With HSEsol, we obtain for NiAs-type niobium(II) sulfide (remark: without LO-TO splitting) a highest zone-center phonon frequency of 410 cm-1.
Calculations on Pd2NiSn4 in R-3m with r2SCAN yield a lowest optical phonon at the zone centre (negative if imaginary) of 67.35 cm⁻¹.
With r2SCAN+D3(BJ)-ATM, we obtain for KLaS2 in P63/mmc (remark: without LO-TO splitting) a highest zone-center phonon frequency of 277 cm-1.
With r2SCAN, we obtain for rutile germanium(IV) oxide in P4_2/mnm (applied [001]–[110] shear of +6.75%) (remark: doubtful: two programs disagree under PBEsol) a computed band gap of 2.48 eV. In experiments on unstrained GeO2 (rutile, P42/mnm), the band gap is 4.68 eV (10 K, optical absorption).
With PET-OMAD-S (machine-learned potential), we obtain for spinel CdGa2O4 in Fd-3m a volume of 11.5 Å³/atom.
Calculations on LaAlCl6 in Fm-3m with PBEsol+SOC yield a shear modulus (Hill average) of 16.42 GPa, a Young's modulus (Hill average) of 43.53 GPa, an elastic constant C11 of 101.9 GPa, an elastic constant C12 of 11.51 GPa and an elastic constant C44 of 7.00 GPa.
With HSE06, we obtain for AlZrCN in R3m a formation energy of -0.86 eV/atom.
With HSE06+D3(BJ), we obtain for 1T-niobium(IV) telluride (at p = 2 GPa) a volume of 23.2 Å³/atom. Experiment gives NbTe2 (C2/m) at ambient pressure a volume of 26.20 Å³/atom (diffraction).
With PBEsol, we obtain for GeSi6C in R3m (at p = 10 GPa) a volume of 16.5 Å³/atom.
With PBEsol, we obtain for AgZn2I5 in P1 (at 1.5 GPa) a lowest optical phonon at the zone centre (negative if imaginary) of 23.03 cm⁻¹, a mean electronic relative permittivity of 5.693 and a long-wavelength refractive index (mean over directions) of 2.386.
With HSE06, we obtain for KZn2GaSe4 in I-4 a volume of 27.1 Å³/atom.
Calculations on Cd2SrS3 in Immm with r2SCAN yield a lowest optical phonon at the zone centre (negative if imaginary) of -36.98 cm⁻¹.
With PBEsol, we obtain for Nb2MoZn in P4/mmm (uniaxial strain ε = -1.5% along [110]) a lowest optical phonon at the zone centre (negative if imaginary) of 135.6 cm⁻¹.
With r2SCAN+rVV10, we obtain for K2FeGeTe4 in I-42m (+1% uniaxial strain along [001], other dimensions held) a net magnetic moment of 0.50 μB/atom.
Calculations on TaTiW4Mo2 in P-4m2 with PET-MAD-S 1.6 (machine-learned potential) (remark: without LO-TO splitting) yield a highest zone-center phonon frequency of 261 cm-1.
Calculations on Mg4TeS2Se in Pmm2 with LAK yield a volume of 26.3 Å³/atom.
Calculations on NaBHfO4 in I-4 with HSE06 yield a density of 4.766 g/cm³, a mean distance to the nearest neighbour of 1.671 Å, a lattice constant a of 5.065 Å, a lattice constant c of 7.504 Å and a mean distance from the Hf site to its 4 nearest neighbours of 1.946 Å.
With MACE-MPA-0 (machine-learned potential), we obtain for Na2Cu2HfTe4 in C2/m a volume of 26.0 Å³/atom.
Calculations on Rb2SnCl4Br2 in I4/mmm with PET-MAD-S 1.6+D3(BJ) (machine-learned potential) (remark: without LO-TO splitting) yield a highest zone-center phonon frequency of 297 cm-1.
With HSE06, we obtain for Ta5TiC3 in P3m1 a density of states within about 0.2 eV of the Fermi level of 0.346 states/eV per atom.
Calculations on B2AsSb in R3m (-3% uniaxial strain along [1-100]) with HSE06 yield a computed smallest direct gap of 2.140 eV.
With HSE06, we obtain for B4AlSb3As2 in Imm2 a formation energy of 0.23 eV/atom.
With optB88-vdW, we obtain for Nb3RuCN3 in Pm (lattice parameters set to Mo3RuCN3 values) a density of states within about 0.2 eV of the Fermi level of 0.367 states/eV per atom.
Calculations on Sr2Cu in I4/mcm with LDA yield a density of states within about 0.2 eV of the Fermi level of 0.858 states/eV per atom.
Calculations on CdInAsS in R3m with r2SCAN (remark: without LO-TO splitting) yield a highest zone-center phonon frequency of 273 cm-1.
Calculations on Ba2Li2CoO2Se2 in I4/mmm with PBEsol yield a density of 5.473 g/cm³, a mean distance to the nearest neighbour of 2.386 Å, a lattice constant a of 3.960 Å, a lattice constant c of 20.79 Å and a mean distance from the Li site to its 8 nearest neighbours of 2.659 Å.
Calculations on rock salt yttrium monoantimonide in Fm-3m with vdW-DF2 yield a volume of 32.2 Å³/atom. Measurements on it find a volume of 29.28 Å³/atom (diffraction).
Calculations on LaTeO3F in P-1 (uniaxial strain ε = -0.5% along [100]) with LDA yield a computed smallest direct gap of 3.815 eV.
Calculations on In4GaAs3Sb2 in R3m with optB88-vdW yield a shear modulus (Hill average) of 20.04 GPa, a Young's modulus (Hill average) of 52.02 GPa, an elastic constant C11 of 70.71 GPa, an elastic constant C12 of 31.04 GPa, an elastic constant C13 of 24.81 GPa and an elastic constant C33 of 83.59 GPa.
With r2SCAN, we obtain for PbSi3 in C2/m (remark: without LO-TO splitting) a highest zone-center phonon frequency of 504 cm-1.
With r2SCAN+D3(BJ), we obtain for In2Ga2Te5S in Cm a mean electron effective mass of 0.19 m_e.
With WC, we obtain for BaCaAgBi in F-43m a volume of 31.4 Å³/atom.